compound	symmetry	functional	remark	result	observed
PbAuF5	C2/c	r²SCAN+rVV10	-	mdh* 4.9 m₀; 300 K effective density of valence-band states NV 2.7e+20 cm^-3; E(VB) − E(VB−1) 0.91 eV	-
Sr₂Al₃Si₄	Cmce, #64	r2SCAN	-	imaginary part of the interband dielectric function at 3 eV 20; imaginary part of the interband dielectric function at 5 eV 6.5	-
LaAu8Al2	P-1	r2SCAN	-	11 component of the elastic stiffness tensor in Voigt notation 170 GPa; 12 component of the elastic stiffness tensor in Voigt notation 95.8 GPa; 13 component of the elastic stiffness tensor in Voigt notation 89.9 GPa; 22 component of the elastic stiffness tensor in Voigt notation 157 GPa; 23 component of the elastic stiffness tensor in Voigt notation 101 GPa; 33 component of the elastic stiffness tensor in Voigt notation 148 GPa	-
YAg₂ScS₄	P2/m, #10	HSE06	-	calculated direct band gap 2.58 eV; calculated Eg (with SOC) 2.50 eV	-
Ti₃Te	P2₁/m, #11	r2SCAN	-	bulk modulus B 98 GPa	-
YTe2	Immm	r²SCAN+rVV10	-	avg. Bader charge (Y) 1.81 e; avg. Bader charge (Te) -0.90 e	-
CuMnV₄O₁₂	C2, #5	HSE06	-	calculated direct band gap 1.88 eV	-
CsCaCuF₆	Imma, #74	r²SCAN shifted to the HSE06 gap	-	direct absorption edge (α = 1 μm⁻¹) 3.78 eV; calculated excess of the optical onset over the energy gap 0.01 eV; direct absorption edge (α = 10 μm⁻¹) 4.25 eV; direct absorption coefficient at 589 nm 0.00 per μm; ideal PCE at 0.5 μm absorber thickness (direct transitions only) 0.3 %	-
LiAg₂CuCl₆	P1, #1	HSE06	-	calculated band gap 0.76 eV	-
Pd₃PtGe₂	Ibam, #72	HSE06	-	calculated band gap 0.00 eV	-
ZnCrTeO₆	P-31c, #163	HSE06	-	calculated band gap 2.21 eV	-
Ag₂ScTe₃	C2/m, #12	r²SCAN+rVV10	-	Ag 4d PDOS at EF (states/eV/Ag atom) 0.13; Sc 3d PDOS at EF (states/eV/Sc atom) 0.23; Te 5s PDOS at EF (states/eV/Te atom) 0.007; Te 5p PDOS at EF (states/eV/Te atom) 0.59	-
ordered AlSb₀.₇₅As₀.₂₅	P-43m, #215	GW (G0W0 from r²SCAN)	-	calculated direct band gap 1.83 eV; QP weight at the VBM 0.78; quasiparticle renormalization factor Z at the CBM 0.79; calculated Eg (with SOC) 1.52 eV; calculated smallest direct gap including spin–orbit coupling (SOC) 1.64 eV	-
Sc₂Rh₂In	Immm, #71	r2SCAN	-	elastic shear modulus 33.6 GPa; Young's modulus 92.4 GPa; ν 0.38; calculated density 7.32 g cm⁻³; bulk modulus −V(∂P/∂V) 122 GPa; universal anisotropy factor AU 1.2	-
Cs₄CaSn₃Br₁₂	Im-3m, #229	r²SCAN+rVV10	-	E(VB) − E(VB−1) 1.45 eV	-
CaLa₃Co₂O₈	Cm, #8	r²SCAN+U	-	2p orbital population per O atom (occupied states) 5.0; band center ε_2p − E_VBM of occupied O states -2.94 eV	-
Rb4TlNi3F12	Im-3m	r²SCAN+U	-	net magnetic moment μ 0.00 Bohr magnetons per atom	-
Cs₂PtBr₄Cl₂	I4/mmm, #139	HSE06	-	calculated direct band gap 2.38 eV; calculated Eg (with SOC) 2.18 eV; calculated smallest direct gap including spin–orbit coupling (SOC) 2.42 eV	-
ZnSnAsP	I2₁2₁2₁, #24	r2SCAN	-	3d orbital population per Zn atom (occupied states) 10; band center ε_3d − E_VBM of occupied Zn states -6.96 eV; 5s orbital population per Sn atom (occupied states) 1.3; band center ε_5s − E_VBM of occupied Sn states -8.25 eV; 5p orbital population per Sn atom (occupied states) 2.2; 4s orbital population per As atom (occupied states) 1.7	-
GdIr₂B₂	Fddd, #70	r2SCAN	-	L* value 69; CIELAB a* 0.00; b* -3; chroma C* 3	-
ZrMn₂Si₂	I4/mmm, #139	r2SCAN	-	free-carrier plasma frequency 4.18 eV; square root of the mean-square Fermi velocity 4.76 ×10⁵ m/s; ρ·λ 14.7 ×10⁻¹⁶ Ω m²; ħω_p,min 3.77 eV; largest principal plasma frequency 4.88 eV; electrical resistivity times electron mean free path (ρ·λ) for transport along the best axis 12.1 ×10⁻¹⁶ Ω m²	-
Co₂As	P-62m, #189	r2SCAN	-	L* value 78; CIELAB a* -1; b* 2; chroma C* 2	-
EuSbBS4	Pnma	r2SCAN	-	magnetization 0.50 T	-
RaCl₄	C2/m, #12	r²SCAN+rVV10	-	hole effective mass at 5° from the c axis 0.84 m₀; hole effective mass mh* at 5° from the (100) normal 5.0 m₀; b-axis hole mass mh,b 5.8 m₀	-
Er₂(SO₄)₃	Pbcn, #60	r²SCAN shifted to the HSE06 gap	4f levels left out	direct absorption edge (α = 1 μm⁻¹) 8.13 eV; calculated excess of the optical onset over the energy gap 0.31 eV; direct absorption edge (α = 10 μm⁻¹) 8.26 eV; direct absorption coefficient at 589 nm 0.00 per μm; ideal PCE at 0.5 μm absorber thickness (direct transitions only) 0.0 %	-
KTlF₃	P-1, #2	r2SCAN	-	E(VB) − E(VB−1) 1.56 eV	-
La2Rh3PtGe4	P-4m2	r2SCAN	-	5d orbital population per La atom (occupied states) 2.1; occupied La 5d band centre relative to EF -2.70 eV; 4f orbital population per La atom (occupied states) 0.2; occupied La 4f band centre relative to EF -1.91 eV; 4d orbital population per Rh atom (occupied states) 8.4; occupied Rh 4d band centre relative to EF -2.72 eV	-
Sc₆As₂Te₃Se	C2/m, #12	HSE06	-	calculated band gap 0.00 eV	-
LaYAl₃	Cmcm, #63	r2SCAN	-	average atomic basin volume of lanthanum from Bader analysis 24.8 Å3; average atomic basin volume of yttrium from Bader analysis 19.4 Å3; average atomic basin volume of aluminum from Bader analysis 28.1 Å3	-
LiAc(CN2)2	P21/m	r2SCAN	-	formation energy per atom -0.89 eV per atom	-
gamma-Si₃N₄	-	GW (G0W0 from r²SCAN)	-	calculated direct band gap 5.51 eV; QP weight at the VBM 0.82; quasiparticle renormalization factor Z at the CBM 0.85	band gap = 4.8 eV (cubic spinel, powder, soft X-ray absorption and emission spectroscopy)
AgZn₂GaSe₄	I-42m, #121	r²SCAN shifted to the HSE06 gap	-	calculated excess of the optical onset over the energy gap 0.07 eV; direct absorption edge (α = 10 μm⁻¹) 3.12 eV; direct absorption coefficient at 589 nm 3.2 per μm; ideal PCE at 0.5 μm absorber thickness (direct transitions only) 23.9 %	-